Relaxed structures from a DFT study of interstitial As in Bi2Se3 (R-3m)

They can include metastable forms and reference structures, such as a clean host or a free molecule. Learned potentials proposed many of the starting structures, and made any amorphous part.

A periodic cell (AsBi38Se57, charge +1), relaxed in r2SCAN+rVV10:
96
Lattice="-4.1447 9.5717 -9.76 -14.5063 3.5894 0 -4.1447 11.9646 9.76" pbc="T T T"
Bi -8.272 11.99 -7.861
Bi -12.393 11.94 -7.792
Bi -16.609 11.959 -7.818
Se -4.105 7.209 -6.285
Se -14.519 10.786 -6.29
Se -10.37 10.781 -6.285
Se -6.188 10.806 -6.279
Se -16.547 14.372 -6.292
Se -12.397 14.359 -6.265
Se -8.275 14.363 -6.293
Se -9.888 6.253 -3.617
Se -6.077 6.036 -3.522
Se -16.552 9.611 -3.495
Se -12.413 9.574 -3.508
Se -4.093 9.609 -3.499
Se -8.189 9.664 -3.516
Se -14.481 13.17 -3.498
Se -10.348 13.163 -3.491
Se -6.194 13.188 -3.493
Se -12.433 16.75 -3.492
Se -8.321 16.721 -3.471
Se -16.559 16.762 -3.49
Bi -8.151 4.823 -1.978
Bi -14.503 8.415 -1.973
Bi -10.261 8.467 -1.964
Bi -4.105 4.789 -1.938
Bi -6.161 8.408 -1.944
Bi -16.55 11.991 -1.945
Bi -12.411 11.971 -1.931
Bi -8.255 11.998 -1.932
Bi -14.49 15.549 -1.937
Bi -10.382 15.54 -1.926
Bi -18.633 15.579 -1.946
Bi -6.222 15.568 -1.935
Bi -16.567 19.14 -1.923
Bi -12.441 19.147 -1.94
Bi -8.353 19.105 -1.895
As -12.384 4.776 -0.952
Se -10.293 3.706 -0.162
Se -12.304 7.114 -0.165
Se -6.176 3.589 0.001
Se -2.048 3.562 -0.004
Se -8.243 7.199 -0.024
Se -4.125 7.187 -0.008
Se -14.484 10.77 0.001
Se -10.34 10.8 0.004
Se -6.199 10.783 -0.001
Se -12.447 14.336 -0.003
Se -16.571 14.357 0
Se -8.294 14.378 0.022
Se -14.514 17.945 0.004
Se -10.42 17.937 0.011
Se -18.661 17.96 0.001
Se -20.725 21.549 -0.001
Se -16.596 21.543 0.009
Se -12.476 21.52 0.017
Se -8.517 21.413 0.076
Bi -16.601 16.743 1.85
Bi -14.527 5.962 1.942
Bi -6.188 5.997 1.9
Bi -16.57 9.556 1.895
Bi -8.256 9.59 1.9
Bi -4.138 9.555 1.918
Bi -14.53 13.127 1.885
Bi -10.35 13.176 1.913
Bi -6.232 13.181 1.926
Bi -12.441 16.749 1.934
Bi -8.308 16.758 1.906
Bi -14.512 20.313 1.907
Bi -10.392 20.336 1.917
Bi -18.689 20.351 1.901
Bi -10.282 6.016 1.995
Bi -12.417 9.594 1.959
Se -16.579 11.914 3.449
Se -14.491 8.358 3.467
Se -10.335 8.39 3.494
Se -6.207 8.376 3.472
Se -12.438 11.916 3.467
Se -8.289 11.971 3.475
Se -14.548 15.528 3.458
Se -18.653 15.555 3.468
Se -10.365 15.564 3.487
Se -6.263 15.584 3.455
Se -16.613 19.123 3.458
Se -12.501 19.11 3.46
Bi -16.466 16.808 5.951
Se -16.613 13.986 6.195
Se -12.434 14.356 6.246
Se -18.979 18.11 6.19
Se -14.495 10.736 6.267
Se -10.372 10.769 6.269
Se -6.232 10.758 6.27
Se -8.327 14.352 6.282
Bi -14.485 13.116 7.799
Bi -10.385 13.163 7.824
Bi -6.283 13.138 7.863

A periodic cell (AsBi38Se57, charge +3), relaxed in r2SCAN+rVV10:
96
Lattice="-4.1447 9.5717 -9.76 -14.5063 3.5894 0 -4.1447 11.9646 9.76" pbc="T T T"
Se -4.154 9.564 -9.741
Bi -12.441 11.923 -7.815
Bi -16.588 11.958 -7.817
Bi -6.185 8.387 -7.733
Bi -8.278 11.985 -7.739
Se -14.513 10.762 -6.256
Se -12.441 14.336 -6.288
Se -16.56 14.369 -6.284
Se -8.322 14.411 -6.259
Se -4.116 7.16 -6.223
Se -10.367 10.786 -6.216
Se -6.184 10.799 -6.225
Se -8.294 9.571 -3.553
Se -6.208 13.186 -3.551
Se -10.393 5.952 -3.535
Se -6.209 5.963 -3.543
Se -16.569 9.578 -3.503
Se -12.462 9.59 -3.536
Se -4.123 9.564 -3.548
Se -14.539 13.211 -3.511
Se -10.368 13.216 -3.522
Se -8.259 16.747 -3.473
Se -16.561 16.766 -3.513
Se -12.428 16.884 -3.375
Bi -8.299 4.767 -2.021
Bi -10.392 8.364 -2.026
Bi -6.218 8.361 -2.023
Bi -16.607 11.964 -1.963
Bi -12.458 12 -2.008
Bi -8.293 11.975 -2.026
Bi -18.661 15.555 -2.018
Bi -12.447 4.776 -1.92
Bi -4.133 4.826 -1.945
Bi -14.495 8.378 -1.942
Bi -10.259 15.543 -1.877
Bi -6.197 15.539 -1.938
Bi -14.576 15.563 -1.921
Bi -16.604 19.105 -1.879
Bi -8.218 19.104 -1.871
Bi -12.403 19.151 -1.493
Se -8.29 7.123 -0.099
Se -10.408 10.799 -0.097
Se -6.179 10.801 -0.09
Se -10.349 3.604 0.019
Se -6.216 3.587 -0.002
Se -2.084 3.576 -0.016
Se -12.423 7.187 -0.018
Se -4.154 7.204 -0.016
Se -14.491 10.771 0.008
Se -16.596 14.383 -0.007
Se -12.432 14.358 0.026
Se -8.291 14.359 -0.029
Se -18.633 17.922 0.004
Se -20.736 21.532 -0.006
Se -16.567 21.51 0.014
Se -14.542 17.915 0.09
Se -10.314 17.916 0.097
Se -12.431 21.592 0.098
Bi -8.314 9.567 1.491
Bi -10.355 5.899 1.872
Bi -6.26 5.918 1.888
Bi -14.491 5.993 1.919
Bi -16.61 9.601 1.93
Bi -12.508 9.617 1.869
Bi -4.119 9.607 1.881
Bi -14.526 13.18 1.934
Bi -10.461 13.173 1.876
Bi -6.147 13.15 1.923
Bi -12.429 16.74 2.026
Bi -8.262 16.715 2.007
Bi -16.567 16.752 2.016
Bi -18.622 20.342 1.962
Bi -14.504 20.353 2.022
Se -10.241 8.45 3.372
Se -6.333 8.425 3.373
Se -8.297 11.832 3.373
Se -14.508 8.406 3.466
Se -16.616 11.978 3.479
Se -12.464 11.972 3.471
Se -18.669 15.538 3.512
Se -14.515 15.531 3.549
Se -10.353 15.5 3.521
Se -6.182 15.504 3.511
Se -16.599 19.151 3.548
Se -12.428 19.144 3.553
As -8.306 9.566 4.879
Se -14.466 10.757 6.281
Se -16.576 14.329 6.294
Se -12.401 14.305 6.26
Se -8.28 14.378 6.287
Se -18.667 17.934 6.282
Se -10.244 10.715 6.384
Se -6.333 10.695 6.389
Bi -14.476 13.131 7.829
Bi -10.316 13.231 7.874
Bi -6.221 13.238 7.884

A periodic cell (AsBi20Se30, charge -1), relaxed in r2SCAN+rVV10 with forces of up to 0.18 eV/Å left:
51
Lattice="-10.3616 3.5894 0 -4.1447 -4.7858 -9.76 -6.217 -5.9823 9.76" pbc="T T T"
Bi -12.411 -2.341 -7.81
Bi -8.313 -2.334 -7.829
Se -6.107 -3.503 -6.438
Se -14.513 -3.532 -6.263
Se -10.403 -3.533 -6.258
Se -12.424 0.128 -6.268
Se -9.134 -5.735 -4
As -7.421 -4.132 -3.776
Se -16.583 -4.716 -3.547
Se -14.305 -1.153 -3.478
Se -10.308 -1.187 -3.498
Se -12.517 -4.804 -3.433
Se -6.149 -1.068 -3.418
Bi -18.642 -5.884 -1.958
Bi -6.123 -5.817 -2.029
Bi -14.591 -5.902 -1.949
Bi -12.347 -2.401 -1.914
Bi -4.093 -2.357 -1.891
Bi -8.225 -2.294 -1.898
Bi -10.309 1.228 -1.947
Bi -10.528 -6.056 -1.763
Se -20.66 -7.132 -0.066
Se -8.194 -7.067 -0.072
Se -16.622 -7.088 0.049
Se -14.408 -3.619 0.011
Se -10.284 -3.574 0.038
Se -6.155 -3.54 0.026
Se -12.357 0.02 -0.04
Se -12.586 -7.198 0.064
Se -4.211 -0.007 0.062
Se -8.275 0.129 0.119
Bi -10.272 -8.305 1.821
Bi -14.444 -1.214 1.841
Bi -1.97 -1.171 1.81
Bi -12.432 -4.771 1.938
Bi -8.253 -4.755 1.948
Bi -16.562 -4.718 1.949
Bi -10.323 -1.178 1.989
Bi -6.206 -1.16 1.958
Se -4.008 -2.423 3.31
Se -10.294 -5.975 3.463
Se -14.504 -5.931 3.512
Se -6.128 -5.897 3.485
Se -12.409 -2.38 3.493
Se -8.281 -2.376 3.535
Se -8.262 -7.159 6.288
Se -10.373 -3.586 6.301
Se -14.462 -3.538 6.274
Se -6.39 -3.662 6.389
Bi -8.376 -4.828 7.897
Bi -12.428 -4.694 7.891

A periodic cell (AsBi20Se30, charge -1), relaxed in r2SCAN+rVV10 with forces of up to 0.11 eV/Å left:
51
Lattice="-10.3616 3.5894 0 -4.1447 -4.7858 -9.76 -6.217 -5.9823 9.76" pbc="T T T"
Bi -12.417 -2.402 -7.889
Bi -8.198 -2.371 -7.94
Se -10.328 -3.651 -6.442
Se -6.372 -3.741 -6.356
Se -14.54 -3.609 -6.381
Se -11.986 -0.435 -5.878
Se -16.667 -4.831 -3.552
Se -8.311 -4.803 -3.621
Se -12.642 -4.745 -3.626
Se -14.545 -1.193 -3.563
Se -10.337 -1.393 -3.533
Se -6.125 -1.177 -3.511
Bi -10.444 -5.97 -2.125
Bi -18.7 -5.956 -1.985
Bi -6.284 -6.032 -2.046
Bi -8.276 -2.467 -2.018
Bi -12.466 -2.445 -2.042
Bi -10.362 1.197 -1.985
Bi -14.514 -5.991 -1.905
Bi -4.161 -2.411 -1.908
Se -8.495 -6.963 -0.294
Se -10.332 -3.578 -0.169
Se -10.499 3.429 -0.233
Se -12.413 -7.182 -0.133
Se -6.202 -3.637 -0.105
Se -12.443 -0.064 -0.065
Se -8.329 0.024 -0.089
Se -4.142 0 -0.107
Se -16.617 -7.169 -0.04
Se -14.649 -3.601 0.003
As -8.805 -8.772 1.598
Bi -12.462 -4.796 1.777
Bi -8.283 -4.743 1.809
Bi -14.535 -1.198 1.841
Bi -10.372 -1.202 1.818
Bi -6.181 -1.218 1.802
Bi -2.053 -1.24 1.772
Bi -16.528 -4.779 2.204
Se -12.474 -2.393 3.347
Se -8.261 -2.353 3.356
Se -4.168 -2.391 3.378
Se -14.136 -6.146 3.524
Se -6.263 -5.88 3.484
Se -10.36 -5.439 3.504
Bi -10.227 -8.207 3.847
Se -8.335 -7.191 6.221
Se -14.523 -3.567 6.221
Se -6.251 -3.632 6.164
Se -10.419 -3.514 6.26
Bi -8.299 -4.754 7.783
Bi -12.432 -4.703 7.818

A periodic cell (AsBi38Se57, charge +1), relaxed in r2SCAN+rVV10:
96
Lattice="-4.1447 9.5717 -9.76 -14.5063 3.5894 0 -4.1447 11.9646 9.76" pbc="T T T"
Bi -8.331 11.939 -7.879
Bi -16.588 11.957 -7.807
Bi -12.444 11.977 -7.814
Se -6.252 10.678 -6.369
Se -8.351 14.359 -6.372
Se -4.161 7.193 -6.283
Se -14.502 10.776 -6.276
Se -10.364 10.753 -6.299
Se -16.587 14.39 -6.31
Se -12.423 14.359 -6.288
Se -16.576 16.841 -3.57
Se -10.369 5.995 -3.476
Se -6.222 5.985 -3.501
Se -16.558 9.581 -3.462
Se -12.435 9.56 -3.479
Se -8.288 9.588 -3.469
Se -4.111 9.595 -3.474
Se -14.454 13.147 -3.472
Se -10.342 13.127 -3.46
Se -12.377 16.731 -3.48
Se -8.249 16.738 -3.488
Se -6.278 13.171 -3.359
Bi -4.136 4.787 -1.958
Bi -6.215 8.392 -1.999
Bi -8.283 19.133 -1.952
Bi -12.432 4.83 -1.916
Bi -8.277 4.808 -1.936
Bi -14.494 8.388 -1.909
Bi -10.348 8.375 -1.928
Bi -12.394 11.931 -1.942
Bi -16.529 11.977 -1.912
Bi -14.375 15.508 -1.918
Bi -18.703 15.552 -1.906
Bi -10.308 15.553 -1.948
Bi -12.411 19.148 -1.933
Bi -8.318 11.956 -1.83
Bi -6.221 15.591 -1.843
Bi -16.545 19.222 -1.8
Se -6.107 10.803 -0.061
Se -12.464 14.38 -0.074
Se -6.227 3.594 -0.021
Se -2.09 3.578 -0.03
Se -12.431 7.195 0.037
Se -8.287 7.21 -0.041
Se -4.136 7.189 -0.015
Se -14.484 10.733 0.042
Se -10.33 10.768 0.015
Se -16.526 14.371 -0.02
Se -8.274 14.378 0.028
Se -14.507 17.941 -0.03
Se -10.359 17.905 -0.039
Se -18.629 17.967 0.012
Se -12.439 21.516 -0.03
Se -8.295 21.483 -0.036
Se -20.742 21.563 0.047
Se -16.571 21.553 0.013
Se -10.358 3.669 0.058
Bi -14.543 5.841 1.811
Bi -16.684 9.611 1.782
Bi -10.358 5.969 1.896
Bi -6.252 5.97 1.889
Bi -8.178 9.573 1.853
Bi -4.097 9.583 1.915
Bi -14.508 13.133 1.893
Bi -10.321 13.175 1.933
Bi -6.198 13.185 1.939
Bi -16.573 16.738 1.923
Bi -12.453 16.743 1.927
Bi -8.301 16.773 1.936
Bi -18.662 20.339 1.941
Bi -14.522 20.328 1.918
Bi -10.405 20.284 1.886
Bi -12.226 9.553 2.017
Se -10.113 8.425 3.446
Se -6.156 8.377 3.435
Se -16.558 11.936 3.446
Se -8.27 11.979 3.445
Se -12.384 12.022 3.462
Se -14.501 15.535 3.455
Se -18.631 15.551 3.475
Se -10.382 15.564 3.463
Se -6.22 15.561 3.481
Se -16.574 19.135 3.466
Se -12.446 19.121 3.465
Se -15.233 7.886 3.665
As -13.342 8.95 4.558
Se -10.374 10.776 6.313
Se -6.211 10.76 6.268
Se -16.577 14.4 6.305
Se -12.464 14.372 6.31
Se -8.293 14.363 6.27
Se -18.648 17.961 6.295
Se -14.53 10.915 6.43
Bi -10.365 13.183 7.825
Bi -6.217 13.159 7.81
Bi -14.545 13.272 7.914

A periodic cell (AsBi38Se57, charge +1), relaxed in r2SCAN+rVV10:
96
Lattice="-4.1447 9.5717 -9.76 -14.5063 3.5894 0 -4.1447 11.9646 9.76" pbc="T T T"
Se -18.624 13.172 -9.725
Bi -8.289 11.894 -7.854
Bi -12.457 11.922 -7.834
Bi -16.579 11.967 -7.804
Se -4.154 7.168 -6.298
Se -14.502 10.748 -6.265
Se -10.355 10.731 -6.304
Se -6.218 10.736 -6.295
Se -12.431 14.307 -6.289
Se -8.296 14.29 -6.296
Se -16.578 14.355 -6.265
Se -10.348 5.998 -3.458
Se -6.216 5.985 -3.473
Se -16.568 9.559 -3.467
Se -12.417 9.586 -3.464
Se -8.287 9.576 -3.466
Se -4.15 9.559 -3.476
Se -14.531 13.12 -3.468
Se -10.374 13.16 -3.464
Se -6.241 13.168 -3.491
Se -12.543 16.593 -3.491
Se -16.62 16.744 -3.476
Se -8.32 16.787 -3.447
Bi -12.522 19.034 -2.101
Bi -18.67 15.553 -1.956
Bi -12.385 4.819 -1.88
Bi -8.274 4.784 -1.936
Bi -4.139 4.808 -1.934
Bi -14.455 8.433 -1.891
Bi -10.334 8.388 -1.912
Bi -6.204 8.385 -1.925
Bi -16.593 11.929 -1.918
Bi -12.44 11.977 -1.932
Bi -8.291 11.972 -1.935
Bi -14.566 15.503 -1.922
Bi -10.354 15.546 -1.897
Bi -6.233 15.556 -1.947
Bi -16.633 19.142 -1.912
Bi -8.151 19.104 -1.772
Se -14.507 17.944 -0.064
Se -10.368 17.961 -0.051
Se -12.412 21.498 -0.059
Se -10.345 3.593 0.027
Se -6.216 3.566 0
Se -2.069 3.623 0.024
Se -12.425 7.199 0.038
Se -8.291 7.17 0.017
Se -4.163 7.151 0.002
Se -14.523 10.805 0.044
Se -10.382 10.778 0.008
Se -6.242 10.755 -0.004
Se -16.653 14.31 0.012
Se -12.488 14.372 -0.008
Se -8.33 14.367 -0.023
Se -18.722 17.945 -0.009
Se -20.701 21.522 0.02
Se -16.558 21.504 0.021
Bi -8.367 9.548 1.784
Bi -16.541 16.771 1.787
Bi -6.207 5.847 1.916
Bi -10.361 5.971 1.939
Bi -12.47 9.581 1.943
Bi -4.133 9.597 1.88
Bi -14.534 13.165 1.941
Bi -10.463 13.227 1.886
Bi -6.206 13.188 1.879
Bi -12.468 16.773 1.915
Bi -8.327 16.75 1.907
Bi -14.508 20.324 1.902
Bi -10.37 20.318 1.905
Bi -14.503 5.982 1.959
Bi -16.6 9.599 1.965
Bi -18.639 20.315 1.973
Se -18.598 15.599 3.349
Se -8.384 11.994 3.408
Se -14.527 15.592 3.438
Se -16.565 19.118 3.445
Se -6.267 8.322 3.454
Se -14.523 8.384 3.494
Se -10.364 8.387 3.45
Se -16.616 11.978 3.491
Se -12.461 11.993 3.477
Se -6.237 15.538 3.461
Se -10.402 15.573 3.457
Se -12.43 19.141 3.464
As -7.234 10.159 5.125
Se -5.413 11.236 6.111
Se -14.533 10.792 6.3
Se -10.49 10.758 6.275
Se -8.264 14.337 6.319
Se -12.409 14.368 6.298
Se -16.497 14.357 6.375
Se -18.613 18.039 6.377
Bi -10.331 13.146 7.86
Bi -14.446 13.182 7.863
Bi -6.185 13.316 7.983

A periodic cell (AsBi38Se57, charge +3), relaxed in r2SCAN+rVV10 with forces of up to 0.12 eV/Å left:
96
Lattice="-4.1447 9.5717 -9.76 -14.5063 3.5894 0 -4.1447 11.9646 9.76" pbc="T T T"
Se -4.16 9.584 -9.736
Bi -16.664 11.979 -7.868
Bi -6.232 8.415 -7.817
Bi -12.398 11.968 -7.839
Bi -8.292 12.004 -7.749
Se -14.522 10.632 -6.417
Se -4.183 7.2 -6.298
Se -10.391 10.776 -6.268
Se -16.576 14.318 -6.26
Se -12.418 14.317 -6.262
Se -6.234 10.768 -6.229
Se -8.322 14.384 -6.228
As -14.514 8.179 -4.946
Se -4.138 9.529 -3.468
Se -6.264 13.143 -3.498
Se -16.583 16.742 -3.503
Se -12.441 16.763 -3.452
Se -8.345 16.782 -3.498
Se -10.338 6.003 -3.431
Se -6.197 6.001 -3.446
Se -8.292 9.573 -3.428
Se -14.521 13.189 -3.44
Se -10.388 13.169 -3.44
Se -16.494 9.548 -3.329
Se -12.519 9.524 -3.338
Bi -18.668 15.551 -1.998
Bi -6.263 15.557 -2.009
Bi -16.596 19.141 -1.999
Bi -8.33 19.204 -1.991
Bi -8.265 4.807 -1.905
Bi -4.16 4.787 -1.865
Bi -10.316 8.382 -1.861
Bi -6.201 8.363 -1.901
Bi -16.557 12.018 -1.886
Bi -12.446 12.038 -1.871
Bi -8.31 11.977 -1.892
Bi -14.508 15.593 -1.91
Bi -10.356 15.565 -1.905
Bi -12.488 19.15 -1.939
Bi -12.316 4.791 -1.841
Bi -14.472 8.436 -1.519
Se -18.674 17.9 -0.1
Se -20.8 21.587 -0.098
Se -16.557 21.578 -0.08
Se -10.388 3.607 -0.027
Se -6.215 3.572 0.019
Se -8.304 7.184 0.018
Se -4.145 7.161 0.027
Se -10.382 10.78 0.032
Se -6.218 10.806 0.038
Se -16.599 14.38 0.028
Se -12.459 14.359 0.006
Se -8.286 14.385 0.004
Se -14.542 17.985 0.001
Se -10.346 17.96 0.041
Se -12.476 21.57 0.015
Se -2.107 3.569 0.081
Se -12.398 7.166 0.102
Se -14.514 10.839 0.106
Bi -18.703 20.38 1.458
Bi -6.226 5.988 1.947
Bi -4.176 9.518 1.941
Bi -8.326 9.57 1.938
Bi -6.226 13.072 1.877
Bi -10.372 13.183 1.916
Bi -16.662 16.661 1.867
Bi -12.501 16.79 1.924
Bi -8.414 16.816 1.868
Bi -14.461 20.416 1.876
Bi -14.512 5.983 2.003
Bi -10.351 5.963 1.999
Bi -16.594 9.587 2.012
Bi -12.422 9.589 2.021
Bi -14.513 13.193 2.018
Se -10.394 15.599 3.449
Se -6.081 15.635 3.38
Se -16.764 19.214 3.365
Se -14.507 8.383 3.531
Se -10.344 8.365 3.525
Se -6.244 8.371 3.485
Se -16.594 11.982 3.523
Se -12.414 12.006 3.518
Se -8.287 11.982 3.459
Se -18.667 15.515 3.457
Se -14.561 15.616 3.485
Se -12.481 19.182 3.459
Se -14.529 10.777 6.239
Se -12.436 14.409 6.245
Se -10.349 10.77 6.253
Se -6.287 10.831 6.292
Se -16.599 14.425 6.278
Se -8.284 14.389 6.282
Se -18.66 18.092 6.416
Bi -14.515 13.185 7.749
Bi -10.38 13.197 7.758
Bi -6.306 13.177 7.874

A periodic cell (AsBi20Se30, charge +3), relaxed in r2SCAN+rVV10:
51
Lattice="-10.3616 3.5894 0 -4.1447 -4.7858 -9.76 -6.217 -5.9823 9.76" pbc="T T T"
Bi -12.426 -2.355 -7.851
Bi -8.312 -2.406 -7.894
Se -6.247 -3.586 -6.364
Se -10.398 -3.572 -6.315
Se -14.568 -3.231 -6.258
Se -12.422 0.025 -6.331
Se -10.411 -1.228 -3.651
Se -8.306 -4.823 -3.599
Se -6.193 -1.206 -3.607
Se -14.548 -1.111 -3.56
Se -12.51 -4.854 -3.483
Se -16.537 -4.78 -3.446
Bi -10.313 -6.092 -2.052
Bi -12.511 -2.352 -2.102
Bi -8.32 -2.42 -2.149
Bi -4.199 -2.323 -2.05
Bi -10.422 1.202 -2.135
Bi -18.708 -6.063 -1.971
Bi -6.218 -5.886 -1.938
Bi -14.528 -5.967 -1.712
Se -16.651 -7.224 -0.058
Se -8.299 -7.204 -0.143
Se -6.283 -3.574 -0.093
Se -14.515 -3.55 -0.07
Se -10.387 -3.407 -0.052
Se -4.203 0.035 -0.072
Se -12.412 -7.191 -0.046
Se -12.302 -0.126 -0.016
Se -8.481 -0.081 -0.031
As -10.361 -1.217 1.055
Bi -8.319 -4.849 1.815
Bi -2.158 -1.151 1.847
Bi -10.357 -8.396 1.867
Bi -16.567 -4.783 1.883
Bi -12.453 -4.835 1.878
Bi -14.59 -1.161 1.869
Bi -6.233 -1.168 1.88
Se -8.204 -2.509 3.345
Se -14.507 -5.985 3.417
Se -10.381 -6.005 3.405
Se -6.267 -5.972 3.403
Se -4.162 -2.355 3.426
Se -12.732 -2.516 3.46
Bi -10.491 -1.087 4.325
Se -8.345 -7.144 6.159
Se -14.559 -3.651 6.156
Se -6.232 -3.613 6.193
Se -10.418 -3.58 6.26
Bi -12.468 -4.754 7.695
Bi -8.273 -4.81 7.811
Se -16.585 -2.417 9.611

A periodic cell (AsBi38Se57, charge +3), relaxed in r2SCAN+rVV10:
96
Lattice="-4.1447 9.5717 -9.76 -14.5063 3.5894 0 -4.1447 11.9646 9.76" pbc="T T T"
Bi -16.642 11.998 -7.859
Bi -12.413 12.003 -7.826
Bi -8.311 11.955 -7.783
Se -4.159 7.186 -6.302
Se -10.387 10.773 -6.265
Se -6.224 10.753 -6.27
Se -14.525 11.069 -6.253
Se -16.591 14.344 -6.304
Se -12.406 14.351 -6.299
Se -8.305 14.367 -6.267
Bi -14.549 8.394 -5.34
Se -6.208 5.994 -3.471
Se -8.291 9.565 -3.465
Se -4.129 9.614 -3.459
Se -6.24 13.133 -3.517
Se -10.374 13.168 -3.467
Se -16.576 16.727 -3.523
Se -12.436 16.76 -3.468
Se -8.326 16.775 -3.524
Se -10.328 5.975 -3.446
Se -12.485 9.547 -3.382
Se -16.524 9.555 -3.365
Se -14.506 13.225 -3.44
Bi -6.263 15.544 -2.073
Bi -16.554 19.132 -2.084
Bi -18.659 15.536 -2.002
Bi -8.315 19.182 -1.995
Bi -12.367 4.803 -1.882
Bi -8.27 4.791 -1.919
Bi -4.203 4.784 -1.88
Bi -10.309 8.36 -1.9
Bi -6.217 8.374 -1.916
Bi -16.525 12.037 -1.867
Bi -12.431 12.034 -1.904
Bi -8.309 11.961 -1.911
Bi -14.489 15.593 -1.905
Bi -10.358 15.559 -1.924
Bi -12.443 19.124 -1.907
Bi -14.496 8.387 -1.629
Se -10.365 3.581 -0.04
Se -6.191 3.574 -0.012
Se -2.11 3.573 0.032
Se -12.403 7.161 0.044
Se -8.29 7.169 -0.029
Se -4.135 7.164 -0.014
Se -14.506 10.811 0.045
Se -10.365 10.771 -0.003
Se -6.21 10.77 -0.02
Se -16.59 14.355 -0.017
Se -12.435 14.361 -0.014
Se -8.283 14.371 -0.027
Se -14.533 18.007 -0.028
Se -10.374 17.968 -0.028
Se -18.666 18.149 0.035
Se -20.573 21.432 0.033
Se -16.764 21.448 0.031
Se -12.448 21.559 -0.012
As -18.652 20.345 1.104
Bi -14.535 5.982 1.95
Bi -10.355 5.961 1.936
Bi -6.193 5.989 1.919
Bi -8.306 9.553 1.903
Bi -4.165 9.56 1.916
Bi -6.262 13.102 1.901
Bi -10.374 13.16 1.889
Bi -16.591 16.705 1.918
Bi -8.37 16.746 1.911
Bi -12.471 16.785 1.882
Bi -14.478 20.347 1.928
Bi -10.363 20.353 1.908
Bi -16.595 9.58 1.968
Bi -12.422 9.572 1.968
Bi -14.517 13.161 1.96
Se -8.292 11.938 3.447
Se -10.413 15.576 3.435
Se -12.438 19.165 3.45
Se -14.505 8.373 3.484
Se -10.34 8.356 3.473
Se -6.224 8.369 3.455
Se -16.59 11.979 3.485
Se -12.419 11.981 3.471
Se -6.483 15.413 3.503
Se -18.657 15.548 3.456
Se -14.518 15.573 3.451
Se -16.37 19.002 3.502
Se -14.528 10.773 6.193
Se -10.337 10.775 6.233
Se -16.605 14.408 6.246
Se -12.423 14.376 6.232
Se -6.191 10.769 6.303
Se -8.353 14.319 6.294
Se -18.675 18.023 6.395
Bi -14.513 13.205 7.683
Bi -10.35 13.171 7.769
Bi -6.262 13.159 7.902
Se -4.165 11.975 9.733

A periodic cell (AsBi20Se30, charge +3), relaxed in r2SCAN+rVV10:
51
Lattice="-10.3616 3.5894 0 -4.1447 -4.7858 -9.76 -6.217 -5.9823 9.76" pbc="T T T"
Bi -12.402 -2.538 -7.891
Bi -8.301 -2.406 -7.81
Se -14.461 -3.565 -6.259
Se -6.19 -3.555 -6.293
Se -12.432 0.004 -6.347
Se -10.352 -3.598 -6.247
Se -8.299 -4.801 -3.572
Se -16.609 -4.803 -3.549
Se -12.453 -4.775 -3.547
Se -14.539 -1.183 -3.51
Se -10.329 -1.183 -3.509
Se -6.213 -1.225 -3.503
Bi -18.669 -5.982 -1.964
Bi -10.379 -5.956 -1.996
Bi -6.272 -5.999 -2.018
Bi -14.539 -5.948 -2.026
Bi -12.453 -2.366 -2.033
Bi -8.302 -2.445 -2
Bi -4.323 -2.468 -1.804
Bi -10.118 1.073 -1.782
Se -8.31 -7.167 -0.058
Se -16.575 -7.193 -0.035
Se -12.451 -7.121 -0.005
Se -14.499 -3.572 -0.021
Se -10.378 -3.557 -0.007
Se -6.229 -3.626 0.005
Se -4.149 -0.028 0.027
Se -10.344 3.574 0.01
Se -8.211 -0.063 0.056
Se -12.46 -0.038 0.054
Bi -10.446 -8.424 1.75
Bi -16.532 -4.849 1.706
Bi -8.36 -4.68 1.768
Bi -12.569 -4.671 1.859
Bi -14.373 -1.089 1.882
Bi -10.332 -1.204 2.003
Bi -6.134 -1.224 2.037
Bi -2.029 -1.173 1.959
Se -6.251 -6.022 3.438
Se -14.54 -5.938 3.421
Se -10.398 -5.946 3.417
Se -12.448 -2.379 3.5
Se -8.277 -2.424 3.501
Se -4.069 -2.401 3.543
As -8.297 -7.158 4.294
Se -10.341 -3.603 6.246
Se -14.501 -3.66 6.3
Se -6.257 -3.592 6.271
Se -8.231 -7.225 6.707
Bi -12.355 -4.81 7.804
Bi -8.304 -4.592 7.955

A periodic cell (AsBi20Se30, atomic moments summing to 0.7 μB), relaxed in r2SCAN+rVV10 with forces of up to 0.12 eV/Å left:
51
Lattice="-10.3616 3.5894 0 -4.1447 -4.7858 -9.76 -6.217 -5.9823 9.76" pbc="T T T"
Se -14.469 -1.201 -9.737
Bi -8.31 -2.456 -7.888
Bi -12.385 -2.32 -7.877
Se -14.424 -3.505 -6.368
Se -10.357 -3.585 -6.297
Se -6.228 -3.558 -6.292
Se -12.436 0.047 -6.302
Se -14.567 -1.212 -3.55
Se -12.457 -4.776 -3.54
Se -8.325 -4.779 -3.54
Se -16.615 -4.747 -3.483
Se -10.449 -1.158 -3.535
Se -6.252 -1.169 -3.539
Bi -10.399 -5.947 -1.988
Bi -6.262 -5.946 -1.957
Bi -12.485 -2.375 -1.989
Bi -8.327 -2.374 -2.001
Bi -4.18 -2.391 -2.025
Bi -10.422 1.192 -1.958
Bi -14.515 -5.96 -1.936
Bi -18.67 -5.921 -1.933
Se -16.555 -7.124 -0.052
Se -14.544 -3.589 -0.054
Se -6.339 -3.51 -0.118
Se -4.09 -0.05 -0.086
Se -8.224 0.058 -0.073
Se -12.451 -7.173 -0.033
Se -8.318 -7.151 -0.021
Se -10.472 -3.543 -0.034
Se -12.455 0.026 -0.037
Bi -10.249 -1.049 1.739
Bi -10.372 -8.354 1.919
Bi -12.535 -4.873 1.918
Bi -16.612 -4.761 1.861
Bi -8.392 -4.715 1.85
Bi -6.156 -1.164 1.879
Bi -2.032 -1.165 1.907
Bi -14.646 -1.09 1.869
Se -14.581 -6.117 3.405
Se -6.348 -5.896 3.395
Se -8.19 -2.304 3.364
Se -10.396 -5.945 3.463
Se -4.121 -2.361 3.47
As -13.467 -2.842 3.65
Se -11.3 -2.097 4.021
Se -8.297 -7.169 6.223
Se -6.222 -3.566 6.246
Se -14.486 -3.587 6.293
Se -10.275 -3.68 6.362
Bi -12.386 -4.808 7.86
Bi -8.241 -4.815 7.854
